Computed values

| Compound | Symmetry | Case | Theory | Remark | Calculated E$_{gap}$ [eV] | measured |
|---|---|---|---|---|---|---|
| ScVO$_{4}$ | P2/c, no. 13 | P = 6 GPa | HSEsol | - | 3.3 | ScVO4 (I41/amd) at ambient pressure: optical gap 3.49 eV (77 K, lowest band of the luminescence excitation spectrum) |
| MgSO$_{4}$ | Pmn2$_{1}$, no. 31 | - | r2SCANh | - | 7.7 | - |
| Pb$_{3}$SnO$_{6}$ | R$\bar{3}$, no. 148 | P = 1.5 GPa | TASK | - | 1.5 | - |
| BaSrPt2Ge6 | Amm2 | -1.5% uniaxial strain along [001] | HSE06 hybrid DFT | - | 0.0 | - |
| TaMnCoAl | F$\bar{4}$3m, no. 216 | P = 4.5 GPa | HSE06 hybrid DFT | - | 1.5 | - |
| tetragonal PbTiO3 | P4mm | +4.5% biaxial strain in the (110) plane, other dimensions held | HSE06 hybrid DFT | doubtful: it relaxed to a cell whose proportions differ from the given one's by over 8% | 3.3 | - |
| Tl$_{2}$PdClBr$_{3}$ | Amm2, no. 38 | - | RS-DDH | - | 2.8 | - |
| Ca$_{3}$Sn$_{2}$PbTe$_{6}$ | C2/m, no. 12 | +1% equibiaxial strain in (001) | DD-r2SCANH+SOC | - | 0.2 | - |
| Mg$_{2}$Cd$_{4}$Se$_{3}$STe$_{2}$ | P1, no. 1 | - | PBE0 | - | 2.7 | - |
| BeAg2SnS4 | I-42m | - | HSE06 hybrid DFT | - | 1.5 | - |
| BeZnGe$_{2}$As$_{4}$ | I$\bar{4}$2m, no. 121 | constrained to the BeZnSn$_{2}$As$_{4}$ lattice | HISS | - | 0.4 | - |
| Sc$_{2}$AlF$_{9}$ | P$\bar{3}$m1, no. 164 | - | evGW0@r2SCAN | - | 11.9 | - |
| Ge$_{7}$S$_{3}$Se$_{4}$ | R3m, no. 160 | - | DFT (PBEsol) | - | 0.3 | - |
| Ca$_{2}$OS | R$\bar{3}$m, no. 166 | - | HSE06 hybrid DFT | - | 3.4 | - |
| BeZn$_{3}$S$_{4}$ | P$\bar{4}$3m, no. 215 | - | GW (G0W0 from HSE06) | - | 4.5 | - |
| CsLaTe$_{2}$O$_{8}$ | P$\bar{3}$m1, no. 164 | - | PBE0 | - | 5.6 | - |
| RbBiCl3F | Cm | - | AM05 | - | 3.1 | - |
| delafossite CuAlO$_{2}$ | R$\bar{3}$m, no. 166 | +0.5% equibiaxial strain in (10$\bar{1}$0) | HSE06 hybrid DFT | - | 3.4 | - |
| HfNbSi2C4 | P3m1 | - | WC | - | 0.0 | - |
| tetrataenite (NiFe) | - | [001], [100] shear strain component = +2.4% | HSE06 hybrid DFT | doubtful: it relaxed to a cell whose proportions differ from the given one's by over 8% | 0.0 | - |
| ordered Mg$_{0.875}$Zn$_{0.125}$O | Cmmm, no. 65 | - | r2SCAN+D3(BJ) | - | 4.3 | - |
| Ca$_{2}$GeO$_{4}$ | Fddd, no. 70 | constrained to the Sr$_{2}$GeO$_{4}$ lattice | HSE06 hybrid DFT | - | 4.8 | - |
| Cs4Cu3Ag | Pmm2 | -1% biaxial strain in the (001) plane | WC | - | 0.0 | - |
| tetragonal SrTiO$_{3}$ | I4/mcm, no. 140 | ε_[100] = -1%, uniaxial | DFT-LDA | - | 1.9 | SrTiO3 (perovskite, I4/mcm): band gap 3.25 eV (single crystal, 8 K, time-gated photoluminescence) |